Computed values

Calculations on the (101) face of tetragonal Sc4 Zn1 [I4/mmm] (9.6-Å-thick slab) with HSE yield a work function Φ of 3.04 eV.

Calculations on Ti5RhCo4 [P4/mmm] with SevenNet-l3i5 (machine-learned potential) (remark: without LO-TO splitting) yield a highest Γ-point phonon frequency of 260 cm⁻¹.

Calculations on tetragonal As4 Au1 Ba2 Cu3 [P-4m2] with r²SCAN yield a length of lattice vector a of 4.502 Å and a unit cell dimension c of 10.22 Å.

With r²SCAN, we obtain for Pb4SnSeTe4 [I4mm] a calculated electronic band gap of 0.50 eV.

With HSE12s, we obtain for tetragonal P1 V3 [I-4] a calculated electronic band gap of 0.00 eV.

With DFT-LDA, we obtain for a substitutional P impurity at the S site (PS) (site 3 of 3) in monoclinic S4 Sc8 Se3 [C2/m] (1-in-8 replacement) a density of states within about 0.4 eV of the Fermi energy of 0.532 states/eV per atom.

Calculations on the (010) face of orthorhombic Li1 Na1 Te1 [Pnma] (9.1-Å-thick slab) with HSE yield a specific surface energy of 0.40 J/m².

Calculations on a neutral H interstitial defect (H_{i}) in trigonal O6 Ta2 V1 [P-31m] (27-atom host supercell) with r²SCAN+rVV10 yield a net spin magnetisation per cell of 8 Bohr magnetons and a largest local spin magnetic moment μ_spin of 2.565 Bohr magnetons.

Calculations on monoclinic C3 Nb2 V2 [C2/m] with HSE yield a calculated electronic band gap of 0.00 eV.

Calculations on Sb substituting for Nb in Zr3NbC2N2 [P-6m2] (1 in 4) with r²SCAN yield a length of lattice vector a of 3.207 Å, a unit cell dimension c of 10.99 Å, a mean distance between the dopant and its 6 nearest neighbours of 2.323 Å and a relative variation of the volume per atom of 1.323 %.

Calculations on a neutral Co vacancy (VCo) (site 5 of 5) in tetragonal Co14 Ir1 Ni1 [P4/mmm] (32-atom host supercell) with GGA-PBEsol yield an average nearest-neighbor outward relaxation at the defect site of -0.019 Å and a displacement d_max of the most displaced host atom of 0.056 Å.

Calculations on a neutral Sr vacancy (VSr) (next to 4 Ge and 3 Ir) in orthorhombic Ge1 Ir1 Sr2 [Amm2] (32-site supercell, all Δμ = 0 relative to the elemental phases) with MACE-MPA-0 (machine-learned potential) yield an E_f of 1.98 eV.

Calculations on MgTb [Pm-3m] with PBEsol+SOC yield a density of states within about 0.4 eV of the Fermi energy of 3.559 states/eV per atom, a largest local spin magnetic moment μ_spin of 5.718 Bohr magnetons and a maximum absolute local orbital moment of 1.800 Bohr magnetons. In experiments on it, the ordered moment is 7.34 μB (for Tb, 4.2 K, neutron diffraction).

With GGA-PBEsol, we obtain for the (001) surface of ZrO2 [C2/m] (13.0 Å film) a specific surface energy of 1.28 J/m². Experimentally, ZrO2 (phase not stated) has a mean surface energy of 0.6 J/m².

Calculations on the (110) face of tetragonal Mo4 Ta1 W2 [I4mm] (4.5-Å-thick slab) with HSE yield a calculated electronic band gap of 0.00 eV.

With TASK, we obtain for monoclinic Ca1 Cr2 Se4 [P2/m] a largest local spin magnetic moment μ_spin of 3.183 Bohr magnetons.

Calculations on the (010) face of triclinic Ag1 O4 Ru1 [P-1] (4.8-Å-thick slab) with HSE12s (remark: doubtful) yield a calculated electronic band gap of 0.30 eV.

With DD-r²SCANH, we obtain for Tl substituting for Cs in CsHIF7 [P-1] (1 in 4) a calculated largest energy gap near the Fermi level of 9.255 eV and a calculated electronic gap between occupied and empty levels of 9.255 eV.

Calculations on a (100)-oriented slab of Ga1 In1 N3 Y1 (≈11-Å-thick layer with the outermost N substituted by As, indices in the ordered crystal's lattice basis) with mBEEF yield a work function Φ of 5.50 eV.

Calculations on the (010) surface of Ba4Bi2S [C2/m] (9.6 Å film) with WC yield an electron affinity (EA) of 1.02 eV.

Calculations on a substitutional Cl impurity at the As site (ClAs) in Al1 As1 (1-in-27 replacement) with r²SCAN yield a length of lattice vector a of 5.682 Å, a mean distance between the dopant and its 4 nearest neighbours of 2.662 Å and a relative variation of the volume per atom of 0.196 %.

Calculations on a neutral Hg vacancy (VHg) (site 1 of 2) in monoclinic Cd1 Hg4 S6 Zn1 [Cm] (36-site supercell, all Δμ = 0 relative to the elemental phases) with GGA-PBEsol yield an E_f of 2.56 eV.

With GGA-PBEsol, we obtain for the (001) face of orthorhombic Fe3 N2 [Pnma] (11.0-Å-thick slab) a specific surface energy of 2.11 J/m².

With HSE, we obtain for the (010) face of monoclinic Al2 Ge2 O7 [P21/c] (4.8-Å-thick slab) a calculated lowest direct bandgap of 4.899 eV.